Computed values

Zr3SiC (space group Cmcm), (130) surface; RPBE; RPBE-calculated hydrogen adsorption energy ΔE_H*: -1.27 eV
Ba$_3$Ti$_3$O$_{12}$B$_2$ (space group No. 189); r2SCAN meta-GGA; volume: 12.8 Å³ per atom [experiment: volume = 13.03 Å³/atom (diffraction)]
AlMoGe (space group No. 153); r2SCAN meta-GGA; volume: 14.9 Å³ per atom
InScS$_3$ (space group No. 36), neutral S vacancy (V$_{\mathrm{S}}$); r2SCAN+rVV10; total magnetic moment difference (cell with one vacancy minus perfect cell): 0.00 μ_B
Mo$_8$ScLa$_{15}$O$_{48}$ (space group No. 8); HSE06 hybrid DFT; volume: 16.0 Å³ per atom
NiCoSb$_2$ (space group No. 164); r2SCAN meta-GGA; crystal density: 8.89 g/cm³; formation energy ΔE$_{cp}$ relative to the most competing phases: 38 meV/atom; E$_{coh}$: 3.73 eV atom⁻¹; N(E$_F$): 0.47 per eV per atom
Nb$_4$HfSb$_4$(120) slab (space group No. 87); GGA-PBEsol; electron work function: 4.59 eV
BaCu (space group P63/mmc), (0001) surface; r2SCAN+rVV10; surface formation energy: 0.32 J/m^2